monoclinic SnGe6Se3Te4 (Cm), neutral H(i), simulation box of 56 atoms | DFT (LDA) | calculated widest gap near the Fermi level 0.411 eV | calculated gap between filled and empty levels 0.000 eV
Ca4Al6O13 (I-43m), As substituting for O (3-fold site), 1 in 26 | DD-r2SCANH | calculated widest gap near the Fermi level 4.447 eV | calculated gap between filled and empty levels 4.447 eV | net spin moment of the cell 1 μB | largest spin moment on one atom 0.426 μB
orthorhombic SnCd2O4 (Pbam) | vdW-DF3-opt2 | calculated widest gap near the Fermi level 0.389 eV | calculated gap between filled and empty levels 0.389 eV
monoclinic Ti2La2SiO9 (C2/m), Ce(La) (19-fold site), 1 of 4 replaced | DFT-HSE06 | calculated widest gap near the Fermi level 2.688 eV | calculated gap between filled and empty levels 1.226 eV | net spin moment of the cell 1 μB | largest spin moment on one atom 0.968 μB
Sn2Ti2ZrS10, As(S) (next to 3 Ti) in a sheet, 1 of 30 replaced | DFT-HSE06 | calculated widest gap near the Fermi level 0.680 eV | calculated gap between filled and empty levels 0.000 eV
orthorhombic Ga2InAs3 (Pmm2), Be(Ga) (site 2 of 3), 1 of 8 replaced | DFT-r2SCAN | calculated widest gap near the Fermi level 0.701 eV | calculated gap between filled and empty levels 0.000 eV
monoclinic Zr2N2O (C2/m), neutral v(Zr) (6-fold site), simulation box of 30 atoms | DD-r2SCANH | calculated widest gap near the Fermi level 0.899 eV | calculated gap between filled and empty levels 0.561 eV | net spin moment of the cell 4 μB | largest spin moment on one atom 0.777 μB
Sc2MnTiO6 (R3), Bi substituting for Ti, 1 in 4 | DFT-r2SCAN | calculated widest gap near the Fermi level 1.504 eV | calculated gap between filled and empty levels 0.114 eV
α-NiK3O2 | r2SCAN+rVV10 | calculated widest gap near the Fermi level 0.823 eV | calculated gap between filled and empty levels 0.823 eV
triclinic Mo3WSe3Te5 (P1), S(Te) (site 2 of 5), 1 of 10 replaced | RS-DDH | calculated widest gap near the Fermi level 0.943 eV | calculated gap between filled and empty levels 0.943 eV
GaAl5As4Sb2 (P2), Se substituting for As (site 3 of 3), 12.5% Se | optB88-vdW | calculated widest gap near the Fermi level 0.775 eV | calculated gap between filled and empty levels 0.000 eV
β-Si3N4, Sb(Si), 1 of 12 replaced | HSE03 (remark: doubtful: a hybrid seldom loses a moment, so this one has probably kept a false state from its start) | calculated widest gap near the Fermi level 2.741 eV | calculated gap between filled and empty levels 0.000 eV | net spin moment of the cell 0.000 μB | largest spin moment on one atom 0.000 μB; vs expt.: undoped Si3N4 (amorphous): band gap = 5.0 eV (stoichiometric)
monoclinic Al3Ga3Sc2N8 (Pm), neutral Al(Ga) (site 1 of 3), simulation box of 32 atoms | sX-LDA | calculated widest gap near the Fermi level 3.798 eV | calculated gap between filled and empty levels 3.798 eV
monoclinic Nb3AgO8 (Cm) | DFT-HSE06 | calculated widest gap near the Fermi level 3.591 eV | calculated gap between filled and empty levels 3.591 eV
stannite CdCu2GeTe4 | evGW0@r2SCAN (remark: doubtful) | calculated widest gap near the Fermi level 0.286 eV
chalcopyrite AlAgS2 (I-42d), Hf(Ag), 1 of 8 replaced | r2SCAN50 (remark: doubtful: the cell isn't fully relaxed) | calculated widest gap near the Fermi level 2.693 eV | calculated gap between filled and empty levels 0.000 eV | net spin moment of the cell 3 μB | largest spin moment on one atom 1.113 μB; vs expt.: undoped AlAgS2 (I-42d): band gap = 3.13 eV (single crystal, room-temperature gap)
orthorhombic NaIO3 (Pnma) | DFT-HSE06 | calculated widest gap near the Fermi level 5.239 eV | calculated gap between filled and empty levels 5.239 eV
monoclinic MgLiCsS2 (C2/m) | r2SCAN+rVV10 | calculated widest gap near the Fermi level 3.790 eV | calculated gap between filled and empty levels 3.790 eV
rhombohedral SnSrK2Br6 (R3), neutral v(Br) (site 1 of 2), simulation box of 30 atoms | DFT-HSE06 | calculated widest gap near the Fermi level 2.259 eV | calculated gap between filled and empty levels 1.540 eV | net spin moment of the cell 1 μB | largest spin moment on one atom 0.384 μB
HfGe2SiO8 (C2/m) | DFT-HSE06 | calculated widest gap near the Fermi level 4.363 eV | calculated gap between filled and empty levels 4.363 eV
rhombohedral CoBaS2O8 (R-3), neutral v(Co), simulation box of 48 atoms | DFT-HSE06 (remark: doubtful) | calculated widest gap near the Fermi level 2.053 eV
In2Al5As5Sb2 (Cm) | DFT-HSE06 | calculated widest gap near the Fermi level 1.173 eV | calculated gap between filled and empty levels 1.173 eV
rhombohedral Cu3P2O8 (R3), Sn(P) (site 1 of 2), 1 of 4 replaced | B1WC (remark: not the ground state) | calculated widest gap near the Fermi level 1.123 eV | calculated gap between filled and empty levels 0.909 eV | net spin moment of the cell 3 μB | largest spin moment on one atom 0.689 μB
monoclinic Al2B4PAs5 (Cm) | DFT-PBEsol | calculated widest gap near the Fermi level 0.366 eV | calculated gap between filled and empty levels 0.366 eV